Simulation summary

compound & symmetry & theory & remark & result & lab value \\
\hline
CsAg₂As & I4₁/amd & HSEsol & - & computed smallest valence-to-conduction band separation at the same k-point 1.39 eV; calculated density 5.13 g/cm3 & - \\
Sr₃ZnSb₂O₉ & P3̄m1 & r²SCANh & - & computed smallest valence-to-conduction band separation at the same k-point 2.67 eV; computed electronic band gap Eg with SOC included 2.51 eV; calculated density 6.24 g/cm3; energy relative to competing phases 17 meV per atom & - \\
Ba2HfO4 & I4/mmm & HSE & - & computed smallest valence-to-conduction band separation at the same k-point 5.07 eV; computed electronic band gap Eg with SOC included 4.85 eV; calculated density 7.36 g/cm3; energy relative to competing phases -11 meV per atom & - \\
silver vanadium oxide & C2/m & GGA-PBE & - & computed smallest valence-to-conduction band separation at the same k-point 0.81 eV & - \\
BaFe₂CmO₅ & P4/mmm & r²SCAN+U & - & computed smallest valence-to-conduction band separation at the same k-point 0.93 eV & - \\
SO2Cl2 & Fdd2 & HSE & - & computed smallest valence-to-conduction band separation at the same k-point 5.55 eV & - \\
NbMoF₈ & Cmmm & r²SCAN & - & computed smallest valence-to-conduction band separation at the same k-point 0.16 eV & - \\
vacancy-ordered double perovskite Rb2PtBr6 & Fm-3m & HSE & - & computed smallest valence-to-conduction band separation at the same k-point 2.11 eV & - \\
Sc₂Ti₂O₅Se₂ & I4/mmm & HSE & - & computed smallest valence-to-conduction band separation at the same k-point 1.29 eV & - \\
(PI₃)(P₃I₅)(NH₃)₂ & P1 & HSE & - & computed smallest valence-to-conduction band separation at the same k-point 2.05 eV & - \\
SrGe(BO₃)₂ & R3̄ & PBE0 & - & computed smallest valence-to-conduction band separation at the same k-point 7.63 eV; calculated density 4.26 g/cm3 & - \\
Rb2LiWBr6 & R3m & r²SCAN & - & computed smallest valence-to-conduction band separation at the same k-point 1.26 eV & - \\
NaSrP & P6̄2m & r²SCANh & - & computed smallest valence-to-conduction band separation at the same k-point 2.25 eV; calculated density 3.10 g/cm3; energy relative to competing phases -84 meV per atom & - \\
Ca₄BiBr₅ & C2/m & HSE & - & computed smallest valence-to-conduction band separation at the same k-point 1.84 eV & - \\
Tm₃ScS₆ & R3 & HSE & 4f levels left out & computed smallest valence-to-conduction band separation at the same k-point 3.45 eV & - \\
NaAgMnTe₂ & P3m1 & HSE & - & computed smallest valence-to-conduction band separation at the same k-point 1.73 eV & - \\
Li₂RaZn₂O₄ & C2/m & r²SCAN & - & computed smallest valence-to-conduction band separation at the same k-point 2.87 eV & - \\
Na₃ScO₂(N₃)₂ & R3̄m & HSE & - & computed smallest valence-to-conduction band separation at the same k-point 5.23 eV & - \\
Rb2Te3 & Pnma & HSE & - & computed smallest valence-to-conduction band separation at the same k-point 1.64 eV & - \\
NaAgPdF₆ & P312 & HSE & - & computed smallest valence-to-conduction band separation at the same k-point 2.37 eV & - \\
KAuTe₂ & P4/mbm & HSEsol & - & computed smallest valence-to-conduction band separation at the same k-point 1.59 eV; calculated density 6.19 g/cm3; energy relative to competing phases -5 meV per atom & - \\
SrIn₂P₂ & R3̄m & HSE & - & computed smallest valence-to-conduction band separation at the same k-point 0.85 eV & - \\
K₂CoS₂ & Ibam & HSE & - & computed smallest valence-to-conduction band separation at the same k-point 3.70 eV & - \\
NaAuF6 & Fm-3m & HSE & - & computed smallest valence-to-conduction band separation at the same k-point 4.35 eV & - \\
KMn₂PS & I4mm & r²SCAN & - & computed smallest valence-to-conduction band separation at the same k-point 1.28 eV & - \\
Cs₂MgHfTe₄ & C222 & HSE & - & computed smallest valence-to-conduction band separation at the same k-point 2.43 eV & - \\
thorium oxysulfide & P4/nmm & GGA-PBE & - & computed smallest valence-to-conduction band separation at the same k-point 1.13 eV & band gap 2.22 eV (single crystal, single-crystal optical absorption) \\
hafnon (hafnium silicate) & - & PBE0 & - & computed smallest valence-to-conduction band separation at the same k-point 8.39 eV; calculated density 6.94 g/cm3; energy relative to competing phases -24 meV per atom & density 6.97 g/cm³ (zircon type (hafnon), synthetic) \\
barium orthotitanate & Fmm2 & HSE & - & computed smallest valence-to-conduction band separation at the same k-point 3.82 eV & - \\
ordered K₀.₅Li₀.₅OCN & C2/m & HSE & - & computed smallest valence-to-conduction band separation at the same k-point 5.93 eV & - \\
BiTaO3S & Cmcm & HSE & - & computed smallest valence-to-conduction band separation at the same k-point 1.33 eV & - \\
Ba5Ti3O11 & Amm2 & HSE & - & computed smallest valence-to-conduction band separation at the same k-point 3.86 eV & - \\